{"formula": "orthorhombic SrCuO2", "case": "uniaxial strain ε = -1.2% along [001]", "xc": "r2SCAN", "lattice constant a [Å]": 3.605, "b [Å]": 16.27, "lattice constant c [Å]": 3.883, "density ρ [g cm⁻³]": 5.342, "average nearest-neighbor distance ⟨d_NN⟩ [Å]": 2.050, "distance from copper to the closest atom in its first coordination shell [Å]": 1.901, "lab value": "SrCuO2 (orthorhombic zigzag-chain, Cmcm): a = 3.577, b = 16.342, c = 3.918 Å (single crystal, Cmcm setting, on the paper's own axes); unstrained SrCuO2 (Cmcm): density = 5.32 g/cm³ (single crystal, X-ray density)"}
{"formula": "Sn3GeSi8", "sg": "Cm", "xc": "r2SCAN", "lattice constant a [Å]": 11.19, "b [Å]": 4.017, "lattice constant c [Å]": 13.52, "density ρ [g cm⁻³]": 3.572, "average nearest-neighbor distance ⟨d_NN⟩ [Å]": 2.422, "conventional-cell β [°]": 90.09}
{"formula": "hexagonal Laves phase Mn2Co3Ge", "sg": "P63/mmc", "xc": "r2SCAN", "lattice constant a [Å]": 4.769, "lattice constant c [Å]": 7.793, "density ρ [g cm⁻³]": 7.773, "average nearest-neighbor distance ⟨d_NN⟩ [Å]": 2.468, "lab value": "a = 4.803, c = 7.739 Å (λ1, MgZn2 type)"}
{"formula": "C2As2F12N2Te4", "sg": "P21/c, monoclinic", "case": "pressure: 4 GPa", "xc": "r2SCAN+D3(BJ)", "lattice constant a [Å]": 5.948, "b [Å]": 9.961, "lattice constant c [Å]": 12.53, "density ρ [g cm⁻³]": 4.500, "average nearest-neighbor distance ⟨d_NN⟩ [Å]": 1.795, "distance from carbon to the closest atom in its first coordination shell [Å]": 1.155}
{"formula": "Ga2SiSe", "sg": "Fdd2, orthorhombic", "xc": "r2SCAN", "lattice constant a [Å]": 8.031, "b [Å]": 8.033, "lattice constant c [Å]": 11.47, "density ρ [g cm⁻³]": 4.424, "average nearest-neighbor distance ⟨d_NN⟩ [Å]": 2.426}
{"formula": "CoSi4O10", "sg": "P4/ncc, tetragonal", "xc": "HSE06+D3", "lattice constant a [Å]": 7.218, "lattice constant c [Å]": 15.31, "density ρ [g cm⁻³]": 2.758, "average nearest-neighbor distance ⟨d_NN⟩ [Å]": 1.620}
{"formula": "Hg5ZnS4TeSe", "sg": "Pm, monoclinic", "case": "pressure: 2 GPa", "xc": "r2SCAN", "lattice constant a [Å]": 5.951, "b [Å]": 4.159, "lattice constant c [Å]": 12.63, "density ρ [g cm⁻³]": 7.453, "average nearest-neighbor distance ⟨d_NN⟩ [Å]": 2.505, "distance from selenium to the closest atom in its first coordination shell [Å]": 2.413}
{"formula": "YCuSi", "sg": "P4/nmm", "case": "at 6 GPa", "xc": "r2SCAN", "lattice constant a [Å]": 4.011, "lattice constant c [Å]": 6.479, "density ρ [g cm⁻³]": 5.751, "average nearest-neighbor distance ⟨d_NN⟩ [Å]": 2.600, "distance from silicon to the closest atom in its first coordination shell [Å]": 2.459, "distance from Si to its farthest first-shell neighbor [Å]": 2.459}
{"formula": "hexagonal delafossite ScCuO2", "xc": "HSE06", "lattice constant a [Å]": 3.230, "lattice constant c [Å]": 11.40, "density ρ [g cm⁻³]": 4.532, "average nearest-neighbor distance ⟨d_NN⟩ [Å]": 1.908, "distance from oxygen to the closest atom in its first coordination shell [Å]": 1.837, "distance from O to its farthest first-shell neighbor [Å]": 1.837, "lab value": "a = 3.219, c = 11.404 Å (300 K, diffraction)"}
{"formula": "CoRuNi4Zn2C2", "sg": "I4/mmm, tetragonal", "xc": "r2SCAN", "lattice constant a [Å]": 5.311, "lattice constant c [Å]": 7.615, "density ρ [g cm⁻³]": 8.497, "average nearest-neighbor distance ⟨d_NN⟩ [Å]": 2.030}
{"formula": "NiAg4Al5", "sg": "P3m1, trigonal", "case": "-2% isotropic strain within the (0001) plane", "xc": "r2SCAN", "lattice constant a [Å]": 2.823, "lattice constant c [Å]": 22.17, "density ρ [g cm⁻³]": 6.785, "average nearest-neighbor distance ⟨d_NN⟩ [Å]": 2.684, "distance from aluminum to the closest atom in its first coordination shell [Å]": 2.442, "distance from Al to its farthest first-shell neighbor [Å]": 2.827}
{"formula": "TiMnV4Mo2", "sg": "Pmmn, orthorhombic", "xc": "r2SCAN", "lattice constant a [Å]": 3.017, "b [Å]": 4.382, "lattice constant c [Å]": 16.79, "density ρ [g cm⁻³]": 7.458, "average nearest-neighbor distance ⟨d_NN⟩ [Å]": 2.523, "distance from titanium to the closest atom in its first coordination shell [Å]": 2.660}
{"formula": "MnRh2Ga", "sg": "Fm-3m, cubic", "case": "spin-parallel state", "xc": "PBEsol", "lattice constant a [Å]": 5.971, "density ρ [g cm⁻³]": 10.31, "average nearest-neighbor distance ⟨d_NN⟩ [Å]": 2.585}
{"formula": "Fe5Si", "sg": "P-62m, hexagonal", "case": "+1% isotropic strain within the (0001) plane", "xc": "PBEsol", "lattice constant a [Å]": 4.266, "lattice constant c [Å]": 3.939, "density ρ [g cm⁻³]": 8.221, "average nearest-neighbor distance ⟨d_NN⟩ [Å]": 2.427, "distance from silicon to the closest atom in its first coordination shell [Å]": 2.425, "distance from Si to its farthest first-shell neighbor [Å]": 2.463}
{"formula": "Ge2SeTe", "sg": "Cm, monoclinic", "case": "-1.5% isotropic strain within the (001) plane", "xc": "HSE06", "lattice constant a [Å]": 7.430, "b [Å]": 3.998, "lattice constant c [Å]": 7.056, "density ρ [g cm⁻³]": 5.852, "average nearest-neighbor distance ⟨d_NN⟩ [Å]": 2.676, "strain component in the direction normal to (001) [%]": 1.286}
{"formula": "Rb3Na6SbAs2O12", "sg": "I222", "xc": "HSE06", "lattice constant a [Å]": 5.839, "b [Å]": 7.717, "lattice constant c [Å]": 17.53, "density ρ [g cm⁻³]": 3.608, "average nearest-neighbor distance ⟨d_NN⟩ [Å]": 2.041}